Crystal  Symmetry  Case  expt.  Functional  Remark  Result
cubic SnInAu  F-43m  -  -  DFT-PBEsol  -  ρ 9.943 g/cc; mean NN distance 2.858 Å; lattice parameter a 6.601 Å; mean bond length between the Au site and its 8 nearest neighbours 2.858 Å
orthorhombic SnTi2O6  C222  -  -  DFT-PBE  -  ρ 2.677 g/cc; mean NN distance 1.832 Å; lattice parameter a 5.787 Å; b 10.32 Å; unit-cell edge length c 6.448 Å; mean bond length between the Sn site and its 4 nearest neighbours 1.953 Å
WMo  R-3m  -  -  DFT-PBEsol  -  ρ 14.57 g/cc; mean NN distance 2.700 Å; lattice parameter a 2.972 Å; unit-cell edge length c 12.51 Å; mean bond length between the W site and its 6 nearest neighbours 2.700 Å
cubic Si7C  P-43m  (001) in-plane biaxial strain of -4.5%  -  DFT-r2SCAN  -  ρ 2.662 g/cc; mean NN distance 2.087 Å; min. C–1NN distance 1.968 Å; longest center-to-vertex distance in the C coordination polyhedron 1.968 Å; strain component in the direction normal to (001) 3.190 %
rhombohedral SnCaO2  R3m  -  -  DFT-PBE  -  ρ 4.537 g/cc; mean NN distance 2.197 Å; lattice parameter a 3.945 Å; unit-cell edge length c 15.54 Å; mean bond length between the Ca site and its 4 nearest neighbours 2.394 Å
trigonal HfNbCrN3  P3m1  -  -  DFT-PBEsol  not the ground state  ρ 9.985 g/cc; mean NN distance 2.136 Å; lattice parameter a 3.097 Å; unit-cell edge length c 7.317 Å; mean bond length between the Nb site and its 6 nearest neighbours 2.213 Å
face-centered cubic nickel  -  -  density = 8.9 g/cm³ (fcc, 298 K), a = 3.52 Å (fcc, 298 K)  DFT-PBEsol  -  ρ 9.373 g/cc; mean NN distance 2.450 Å; lattice parameter a 3.465 Å; mean bond length between the Ni site and its 12 nearest neighbours 2.450 Å
hexagonal AlB2Sb3  P-6m2  -  -  PBE+D3(BJ)  -  ρ 5.242 g/cc; mean NN distance 2.238 Å; lattice parameter a 3.698 Å; unit-cell edge length c 22.14 Å; mean bond length between the Sb site and its 3 nearest neighbours 2.367 Å
tetragonal Sn8PdRu  I-4c2  -  -  DFT-PBEsol  -  ρ 8.382 g/cc; mean NN distance 2.747 Å; lattice parameter a 6.315 Å; unit-cell edge length c 22.99 Å; mean bond length between the Pd site and its 8 nearest neighbours 2.767 Å
orthorhombic PbCd3S4  Cmmm  -  -  DFT-PBEsol  -  ρ 6.607 g/cc; mean NN distance 2.714 Å; lattice parameter a 7.825 Å; b 11.04 Å; unit-cell edge length c 3.916 Å; mean bond length between the Pb site and its 2 nearest neighbours 2.858 Å
BaSrHfZrO6  F-43m  -  -  DFT-PBE  -  ρ 6.664 g/cc; mean NN distance 2.268 Å; lattice parameter a 8.381 Å; mean bond length between the Zr site and its 6 nearest neighbours 2.097 Å
W2Ru3  R-3m  -  -  DFT-PBE  -  ρ 15.00 g/cc; mean NN distance 2.745 Å; lattice parameter a 2.767 Å; unit-cell edge length c 33.60 Å; mean bond length between the W site and its 12 nearest neighbours 2.761 Å
L12 Co3Ta  Pm-3m  (110) in-plane biaxial strain of +1.5%  unstrained Co3Ta (α, Cu3Au type, Pm-3m): density = 12.25 g/cm³ (X-ray density, metastable phase, X-ray diffraction)  DFT-PBEsol  -  ρ 12.50 g/cc; mean NN distance 2.521 Å; min. Ta–1NN distance 2.521 Å; longest center-to-vertex distance in the Ta coordination polyhedron 2.582 Å; strain component in the direction normal to (110) -0.892 %
tetragonal SnCuO2  P4mm  -  -  rev-vdW-DF2  -  ρ 5.730 g/cc; mean NN distance 2.032 Å; lattice parameter a 3.850 Å; unit-cell edge length c 4.190 Å; mean bond length between the Cu site and its 4 nearest neighbours 1.956 Å
cubic Ti2MnO4  Fd-3m  [001] axis strained uniaxially by +2%  unstrained Ti2MnO4 (spinel, Fd-3m): density = 4.48 g/cm³ (X-ray density)  DFT-PBEsol  -  ρ 4.686 g/cc; mean NN distance 1.996 Å; min. Mn–1NN distance 1.979 Å; longest center-to-vertex distance in the Mn coordination polyhedron 1.979 Å; avg. transverse strain ε_T -0.824 %
cubic magnesium germanide  -  -  density = 3.08 g/cm³ (antifluorite), a = 6.385 Å  DFT-PBEsol  -  ρ 3.124 g/cc; mean NN distance 2.756 Å; lattice parameter a 6.364 Å; mean bond length between the Ge site and its 8 nearest neighbours 2.756 Å